DFT results

PBEsol run on ZrSiSe (P4/nmm) finished: average volume per atom = 18.0 A^3/atom; vs measured: volume 18.30 Å³/atom (diffraction)
PBEsol run on β-Ga2O3 (C2/m) finished: average volume per atom = 10.6 A^3/atom; vs measured: volume 10.44 Å³/atom (273 K, diffraction)
MACE-MPA-0 (machine-learned potential) run on TaNbO5 (Pmc21) finished: average volume per atom = 17.6 A^3/atom
PBE run on Sn2SiGeO8 (Pm) finished: average volume per atom = 11.0 A^3/atom
PET-MAD-S 1.6 (machine-learned potential) run on ThSb2 (P4/nmm) finished: average volume per atom = 29.4 A^3/atom; vs measured: volume 28.97 Å³/atom (diffraction)
MACE-MPA-0 (machine-learned potential) run on MgTiO3 (P4mm) finished: average volume per atom = 13.1 A^3/atom; vs measured: MgTiO3 (R-3): volume 10.25 Å³/atom (diffraction)
PBE run on BaPbHfZrO6 (Pmmm) finished: average volume per atom = 14.8 A^3/atom
PBE run on Na3WMo2O6 (C2/m) finished: average volume per atom = 10.7 A^3/atom